* PH3 (R3m): r2SCAN+D4 formation energy -0.01 eV/atom
* Ac4BiO4Br (C2/m): r2SCANh formation energy -3.04 eV/atom
* Cu$_{4}$LaCl$_{12}$ (Im-3): r2SCAN meta-GGA formation energy -1.08 eV/atom
* Bi$_{4}$PbTi$_{3}$Rb (P6/mmm), spin-unpolarized: r2SCAN meta-GGA formation energy -0.33 eV/atom
* TcUAg$_{2}$O$_{6}$ (R-3): r2SCAN meta-GGA formation energy -1.85 eV/atom
* TiZn (Fd-3m): r2SCAN meta-GGA formation energy -0.10 eV/atom
* YMnAl (Imma): r2SCAN+rVV10 formation energy -0.38 eV/atom
* Hf2Ta3C3Br (P-3m1): r2SCAN+rVV10 formation energy -0.93 eV/atom
* Mn2TiSn (Fm-3m): r2SCAN+rVV10 formation energy -0.26 eV/atom
* CaGeO$_{3}$ (I4/mcm): r2SCAN meta-GGA formation energy -2.46 eV/atom [experiment: CaGeO3 (P-1): formation enthalpy = -1280 kJ/mol, or -2.66 eV/atom (298 K, thermochemical tables)]
* DyPtP (P-6m2): DFT (PBE) formation energy -1.37 eV/atom
* FeSrTeO$_{6}$ (C2): r2SCAN+U formation energy -1.83 eV/atom
* CsTcBr3 (Pm-3m): HSE06 hybrid DFT formation energy -1.03 eV/atom
* YbLi$_{2}$O$_{2}$ (P-3m1): r2SCAN meta-GGA formation energy -2.39 eV/atom
* Cu$_{2}$CsIBr$_{2}$ (Cmcm): r2SCAN meta-GGA formation energy -0.89 eV/atom
* TiVSi (Pnma): r2SCAN meta-GGA formation energy -0.71 eV/atom
* SrCuIO6 (R3): r2SCAN meta-GGA formation energy -1.11 eV/atom
* Ni$_{2}$YLiP$_{2}$ (P-3m1): DFT (PBE) formation energy -0.98 eV/atom
* CoMn$_{2}$Y$_{3}$Si$_{3}$ (P4/nmm): r2SCAN meta-GGA formation energy -0.68 eV/atom
* TiCu$_{2}$TlF$_{9}$ (Cmm2): r2SCAN meta-GGA formation energy -2.53 eV/atom
* SbCl$_{5}$·H$_{2}$O (P1): optB86b-vdW formation energy -0.82 eV/atom
* Tl2WCl6 (I4/mmm): r2SCAN+rVV10 formation energy -1.21 eV/atom
* PbSe (I2$_{1}$3): DFT (PBE) formation energy -0.33 eV/atom [experiment: PbSe (Fm-3m): formation enthalpy = -102.9 kJ/mol (298 K)]
* Ni$_{2}$KSe$_{2}$ (I4/mmm): DFT (PBEsol) formation energy -0.54 eV/atom
* LiCs$_{2}$I$_{3}$ (Cmcm): r2SCAN+rVV10 formation energy -1.66 eV/atom
* V$_{2}$MgO$_{3}$ (C2/m): r2SCAN+rVV10 formation energy -2.51 eV/atom
* Mn$_{3}$F$_{8}$ (P-1): DFT (PBE) formation energy -2.40 eV/atom
* B2 NiSi (Pm-3m): DFT (PBE) formation energy -0.28 eV/atom [experiment: NiSi (Pnma): formation enthalpy = -20.6 kcal/mol (298 K)]
* RhPdTe$_{2}$ (P-3m1): r2SCAN+rVV10 formation energy -0.37 eV/atom
* Ir$_{13}$Ta$_{3}$ (P4/mmm): DFT (PBE) formation energy -0.48 eV/atom
* CaB2C4 (Amm2): r2SCAN meta-GGA formation energy -0.32 eV/atom
* ThN$_{2}$ (C2/c): r2SCAN meta-GGA formation energy -1.29 eV/atom